formula & space group & case & lab value & method & result \\
\hline
chalcopyrite ZnSnAs2 & I-42d & - & band gap 0.7 eV (polycrystal, thermal gap from Arrhenius slope of high-temperature conductivity) & HSE12 & calculated band-gap energy 1.0 eV \\
orthorhombic gallium sesquiselenide & Imm2, no. 44 & - & Ga2Se3 (phase not stated): band gap 1.9 eV & r2SCAN meta-GGA & calculated band-gap energy 1.1 eV \\
Y$_2$InGaC$_2$O$_2$ & P3m1, no. 156 & 2 + 2 superlattice & - & HSE06 hybrid DFT & E$_{form}$ -1.4 eV per atom \\
Ag$_2$SiSSe$_2$ & Cmc2$_1$, no. 36 & - & - & mBEEF & strong-absorption edge at α = 10 × 10⁴ cm⁻¹ 2.480 eV; reflectivity at 589 nm 25.16 %; index of refraction n for 589 nm light 3.003; 589 nm extinction coefficient 0.165; index of refraction n for 193 nm light 2.072; 193 nm extinction coefficient 1.482 \\
ZrNiAuSi$_2$ & I-4m2, no. 119 & - & - & r2SCAN meta-GGA & mean density of states in a window of roughly ±0.4 eV centred on E$_F$ 0.360 states/eV per atom \\
ZrVPt$_4$Ga$_2$ & P-6m2, no. 187 & 1 + 1 superlattice & - & mBEEF & mean density of states in a window of roughly ±0.4 eV centred on E$_F$ 0.459 states/eV per atom \\
V$_4$InGaC$_2$ & P-6m2, no. 187 & 1 + 1 superlattice & - & MACE-MPA-0 (machine-learned potential) & θ$_D$^el 508.3 K \\
VCrB$_2$ & Amm2, no. 38 & 3 + 3 superlattice & - & PET-OMat-S (machine-learned potential) & atomic volume 9 Å^3/atom \\
BaCuGe2 & Cmcm & - & - & r2SCAN meta-GGA & E$_{form}$ -0.4 eV per atom \\
Sc$_3$Cu$_2$ & P-3m1, no. 164 & - & - & PET-MAD-S 1.6 (machine-learned potential) & E$_{form}$ -0.1 eV per atom \\
Rb$_2$Pt$_3$Se$_2$S$_2$ & Cmmm, no. 65 & 2 + 2 superlattice & - & optB88-vdW & calculated band-gap energy 1.0 eV \\
MnCrB2 & I-4m2 & 1 + 1 superlattice & - & DFT (PBEsol) & crystallographic density D$_x$ 6.611 g/cm³; average nearest-neighbor distance 1.960 Å; unit-cell edge length a 2.908 Å; lattice constant c 15.27 Å; Cr–neighbour distance averaged over the 7 closest atoms 2.185 Å; Mn–neighbour distance averaged over the 7 closest atoms 2.131 Å \\
PdPtNi$_2$Ge$_2$ & P4mm, no. 99 & 1 + 1 superlattice & - & PET-OMat-S (machine-learned potential) & polycrystalline shear modulus in the Voigt-Reuss-Hill approximation 40.87 GPa; E$_{VRH}$ 113.6 GPa; Γ-point frequency of the computational cell's topmost phonon branch 279.3 cm^-1; Hill-averaged Poisson ratio 0.390; polycrystalline longitudinal sound velocity 4.483 km/s; transverse sound velocity v$_t$ of the polycrystalline aggregate 1.905 km/s \\
TiRhCu$_2$Ni$_2$ & Imm2, no. 44 & 1 + 1 superlattice & - & r2SCAN+rVV10 & atomic volume 12 Å^3/atom \\
TaPd & P4/nmm & - & - & MVS & mean density of states in a window of roughly ±0.4 eV centred on E$_F$ 0.534 states/eV per atom \\
WCo$_4$Pt & F-43m, no. 216 & - & - & r2SCAN meta-GGA & calculated band-gap energy 0.0 eV \\